Task: estimate the hybrid DFT (HSE06) result for a tellurium-on-bromine substitution (Te_Br) (next to 2 Ca) in monoclinic Br4 Ca1 Rb2 in C2/m, #12 (1 in 20).
Answer: lattice constant a 14.57 Å, lattice constant b 4.433 Å, lattice constant c 9.207 Å, mean distance from the doped site to its 2 nearest neighbours 3.144 Å and change in volume per atom 2.152 %

Q: What does DFT (r2SCAN) give for the (110) surface plane of cubic Ag1 Mg2 Ni1 in Fm-3m, #225 (6.7 Å film)?
A: The surface energy is 1.10 J/m².

Q: What does r2SCAN50 give for a neutral calcium monovacancy (V_Ca) in cubic Ca1 La2 O4 in Fd-3m, #227 (28-atom cell)?
A: The calculated gap between filled and empty levels is 3.854 eV, the net spin moment of the cell is 2 μB and the largest spin moment on one atom is 0.861 μB.

Q: What does HISS+SOC give for orthorhombic Ge1 Nb1 Si2 Ta2 Ti3 in Amm2, #38?
A: The density of states within about 0.4 eV of the Fermi level is 0.500 states/eV per atom and the energy of mixing from Ti3Nb3GeSi2 and Ti3Ta3GeSi2 in the P-62m structure is 0.127 meV/atom.

Task: estimate the BEEF-vdW result for tetragonal Ag2 Hf5 Ta1 in P-4m2, #115.
Answer: calculated band gap 0.00 eV

Task: estimate the r2SCAN-L result for a neutral Ni vacancy (11-fold site) in Ni8InSn2 in Immm (33-atom cell, from the pure elements) (remark: doubtful: it includes the strain energy of another functional's geometry).
Answer: formation energy 0.68 eV

Q: What does hybrid DFT (HSE06) give for the (010) surface of Fe11Si in Cmmm (17.7 Å film) (remark: doubtful)?
A: The work function is 4.69 eV.

Task: estimate the BEEF-vdW result for a neutral C vacancy in Zr4GaGeC2 in P-6m2 (32-atom cell).
Answer: density of states within about 0.4 eV of the Fermi level 0.442 states/eV per atom

Q: What does DFT (r2SCAN) give for tetragonal Ag2 In1 Mg2 in P4/mbm, #127?
A: The formation energy is -0.15 eV per atom.

Task: estimate the r2SCAN+SOC result for the (001) surface plane of orthorhombic Mo2 Si6 W1 in Fmmm, #69 (6.8 Å film).
Answer: surface energy 2.27 J/m²

Task: estimate the hybrid DFT (HSE06) result for a neutral W vacancy in VWMoRu in F-43m (32-atom cell).
Answer: density of states within about 0.4 eV of the Fermi level 0.519 states/eV per atom

Q: What does HSEsol give for rhombohedral O6 Ru1 Sc1 Sr2 in R-3, #148 (remark: not the ground state)?
A: The calculated widest gap near the Fermi level is 1.840 eV, the calculated gap between filled and empty levels is 1.840 eV and the largest spin moment on one atom is 1.845 μB.
When O6 Ru1 Sc1 Sr2 (P21/c) is measured, the ordered moment is 1.97 μB (for Ru, 3 K, neutron powder diffraction).

Task: estimate the DFT (r2SCAN) result for a barium-on-calcium substitution (Ba_Ca) in monoclinic Ca2 Sr5 in C2/m, #12 (1 in 8).
Answer: substitution energy 0.04 eV

Task: estimate the PET-OMat-S (machine-learned potential) result for a tellurium-on-arsenic substitution (Te_As) (site 2 of 2) in tetragonal As3 In4 Sb1 in P-4m2, #115 (1 in 12).
Answer: substitution energy -0.24 eV

Q: What does DFT (r2SCAN) give for Cl substituting for O (next to 1 Ni) in NiBi2O6 in P42/mnm (1 in 24)?
A: The lattice constant a is 4.872 Å, the lattice constant c is 9.848 Å, the mean distance from the doped site to its nearest neighbour is 2.195 Å and the change in volume per atom is 3.496 %.

Task: estimate the BEEF-vdW result for a phosphorus-on-boron substitution (P_B) in hexagonal B1 Fe4 Lu1 in P6/mmm, #191 (1 in 6) (remark: doubtful: it includes the strain energy of another functional's geometry).
Answer: substitution energy -0.39 eV